Within r2SCAN+rVV10, Mg5SiP2 (Cc) is found to have an energy of formation of -0.55 eV per atom.

Within DFT (r2SCAN), NbVO5 (Cm) is found to have an energy of formation of -2.63 eV per atom.

monoclinic Te2S4 (C2/m) was studied in r2SCAN+rVV10, where its energy of formation equals 0.06 eV per atom.

Within r2SCAN+rVV10, tetragonal NiCo3S4 (I-42m) is found to have an energy of formation of -0.45 eV per atom.

monoclinic YPdF7 (P21) was studied in DFT (r2SCAN), where its energy of formation equals -2.79 eV per atom.

Within DFT (r2SCAN), Nb5B3 (P-1) is found to have an energy of formation of -0.63 eV per atom.

orthorhombic AgF2 (Immm) was studied in DFT (r2SCAN), where its energy of formation equals -1.28 eV per atom. As measured, AgF2 (Pbca) has a formation enthalpy of -360.1 kJ/mol (at 298 K, from a thermochemical table).

Within DFT (r2SCAN), trigonal TiSi2N4 (P-3m1) is found to have an energy of formation of -1.32 eV per atom.

tetragonal Cr2Th3N6 (I4/mmm) was studied in DFT (r2SCAN), where its energy of formation equals -1.48 eV per atom.

Within hybrid DFT (HSE06), YCoO3 (Pnma) is found to have an energy of formation of -2.51 eV per atom.

Within r2SCAN+U, LaCo2AlO5 (C2/c) is found to have an energy of formation of -2.52 eV per atom.

rhombohedral TaCo3 (R-3m) was studied in DFT (r2SCAN), where its energy of formation equals -0.08 eV per atom.

tetragonal Sc6Ir2B (P4/mmm) was studied in DFT (r2SCAN), where its energy of formation equals -0.67 eV per atom.

Within DFT (r2SCAN), ZnInSbTe (P3m1) is found to have an energy of formation of -0.29 eV per atom.

triclinic InRhTiO5 (P-1) was studied in DFT (r2SCAN), where its energy of formation equals -2.08 eV per atom.

tetragonal MgAl2O4 (I-42d) was studied in DFT (r2SCAN), where its energy of formation equals -3.17 eV per atom. As measured, MgAl2O4 (Fd-3m) has a formation enthalpy of -2310.4 kJ/mol (298 K).

Within r2SCAN+rVV10, monoclinic Cs8MoAs14O4 (C2) is found to have an energy of formation of -0.93 eV per atom.

Within r2SCAN+rVV10, orthorhombic Ba3ScInN4 (Pnna) is found to have an energy of formation of -0.93 eV per atom.

tetragonal TiTeF8 (I-42m) was studied in r2SCAN+rVV10, where its energy of formation equals -2.72 eV per atom.

Within r2SCAN+rVV10, B1 LaSb is found to have an energy of formation of -1.52 eV per atom. In experiments on LaSb (Fm-3m), the formation enthalpy is -261.1 kJ/mol (300 K, direct-reaction isoperibol calorimetry).

Within DFT (r2SCAN), triclinic LaCuZrN2 (P-1) is found to have an energy of formation of -1.34 eV per atom.

Within DFT (r2SCAN), tetragonal WFeSi2 (P4/nmm) is found to have an energy of formation of -0.22 eV per atom.

Within DFT (r2SCAN), monoclinic Li3Pd12CuB2 (Cm) is found to have an energy of formation of -0.32 eV per atom.

Within DFT (r2SCAN), orthorhombic RbNaCoMnSe3 (Pccn) is found to have an energy of formation of -0.99 eV per atom.